Simulation summary

At the PBEsol level, LaPdZnGa2 (#119) shows a cell volume per atom of 19.1 Å^3/atom.
According to HISS+SOC, InZn (#12) has a cell volume per atom of 20.6 Å^3/atom.
At the HSE06 level, Sc3As2Se (#71) shows a cell volume per atom of 20.3 Å^3/atom.
In experiments on FeTe (P63/mmc), the volume is 17.67 Å³/atom (diffraction). At the r²SCAN level, FeTe (Fm-3m) (remark: not the ground state) shows a cell volume per atom of 22.0 Å^3/atom.
At the PBEsol level, CdSiN2 (I-42d) (+2.4% biaxial strain in the (001) plane) shows a cell volume per atom of 11.9 Å^3/atom.
At the r²SCAN level, cadmium silicon phosphide (CdSiP2) (#122) (+0.5% [100] uniaxial strain) shows a cell volume per atom of 21.3 Å^3/atom.
According to PBEsol, Y2Pt2In (#71) has a cell volume per atom of 21.4 Å^3/atom.
According to LDA, CuSiPS (#160) has a cell volume per atom of 17.0 Å^3/atom.
According to PET-OMAD-S (machine-learned potential), Heusler HfPd2Al (Fm-3m) has a cell volume per atom of 16.0 Å^3/atom.
According to SG4, MgHgS2 (#166) has a cell volume per atom of 23.8 Å^3/atom.
At the Stillinger-Weber (force field) level, Cd3HgSSe2Te (Cm) shows a cell volume per atom of 28.4 Å^3/atom.
According to optPBE-vdW, CaC2N2Se2 (#15) (+2.4% [010] uniaxial strain) has a cell volume per atom of 19.4 Å^3/atom.